Compound & Space group & Case & Theory & Remark & Mean atomic volume [A^3/atom] & experimental value \\
\hline
HfTi2VSi4 & Pmmm & - & PBE & - & 15.0 & - \\
PbGe & P63mc, #186 & - & LDA & - & 29.2 & - \\
ordered Ga0.5Al0.5As & P3m1, #156 & P3m1-ordered, unlike-pair fraction 50% & PBE & - & 23.7 & - \\
Cd2PCl & R3m, #160 & - & PBEsol & - & 27.3 & - \\
Nb & Im-3m & - & AM05 & - & 17.7 & volume = 18.07 Å³/atom (diffraction) \\
Ba2ZrTiO6 & P4/mmm, #123 & - & SevenNet-0 (machine-learned potential) & - & 14.3 & - \\
TeSe & C2, #5 & - & revPBE+D3(BJ) & - & 27.2 & - \\
quartz (SiO2) & P3221, #154 & - & rigid-ion Morse (force field) & - & 12.7 & volume = 12.62 Å³/atom (diffraction) \\
ZnMn2S4 & Fd-3m, #227 & - & PBE & - & 16.8 & - \\
Ca2RuSnO6 & I4/m, #87 & - & MACE-MPA-0 (machine-learned potential) & not the ground state & 12.5 & - \\
ZrSiS & P4/nmm, #129 & -0.8% isotropic strain within the (110) plane & PBEsol & - & 16.3 & unstrained ZrSiS (P4/nmm): volume = 16.86 Å³/atom (diffraction) \\
WC-type VN & P-6m2, #187 & - & PBE & - & 8.6 & VN (Fm-3m): volume = 8.79 Å³/atom (diffraction) \\
rhombohedral graphite (C) & R-3m & +1% biaxial strain in the (0001) plane & r2SCAN+rVV10 & - & 8.9 & unstrained C (R-3m): volume = 8.74 Å³/atom (diffraction) \\
V6SiAs & Pm-3, #200 & - & PET-OMAD-S (machine-learned potential) & - & 12.6 & - \\
RuCo3Si8 & C2/m, #12 & - & PBE & - & 13.4 & - \\
BaCaHf2O6 & Pmm2, #25 & - & MACE-MPA-0 (machine-learned potential) & - & 14.4 & - \\
TiNbRu2 & P4/mmm, #123 & - & PBEsol & - & 14.7 & - \\
CsKMgSe2 & P-4m2, #115 & - & LDA & - & 31.9 & - \\
Tl2SnCl6 & Fm-3m, #225 & -0.8% isotropic strain within the (110) plane & PET-MAD-S 1.6 (machine-learned potential) & - & 27.7 & unstrained Tl2SnCl6 (Fm-3m): volume = 27.53 Å³/atom (diffraction) \\
HoFe4Si6 & I-42m & - & PBE & - & 13.9 & - \\
K2SnWF12 & Cmmm, #65 & - & PBE & - & 19.4 & - \\
ordered Sn0.125Ge0.875 & Cm, #8 & -1% isotropic strain within the (001) plane & CHGNet 0.3.0 (machine-learned potential) & - & 25.2 & - \\
AgMn4O8 & R-3m, #166 & uniaxially strained by +1.6% along [11-20] & MACE-MPA-0 (machine-learned potential) & - & 13.7 & - \\
ScSbGe2Te2 & P4mm, #99 & - & PBE & - & 24.7 & - \\
Hg2ZnS2Se & P3m1, #156 & uniaxially strained by -1% along [1-100] & PET-OMat-S (machine-learned potential) & - & 25.7 & - \\
Pb2FeTaO6 & P4/mmm, #123 & - & RPBE & - & 13.4 & - \\
Li2CuClBr2 & P3m1, #156 & - & PBE+D3(BJ) & - & 18.2 & - \\
Nb3Ga2 & P4/mbm, #127 & - & PET-MAD-S 1.6 (machine-learned potential) & - & 16.7 & volume = 16.77 Å³/atom (diffraction) \\
SrBaTi2O6 & P4/mmm, #123 & +2% isotropic strain within the (001) plane & PET-OMat-S (machine-learned potential) & - & 13.0 & - \\
HfSSe & C2/m & - & r2SCAN+D3(BJ) & - & 24.0 & - \\
Pd & Fm-3m & -3% biaxial strain in the (001) plane & PW91 & - & 15.1 & unstrained Pd (Fm-3m): volume = 14.71 Å³/atom (diffraction) \\
Li2TaNbO6 & R3 & +1.2% uniaxial strain along [11-20] & PBEsol & - & 10.6 & - \\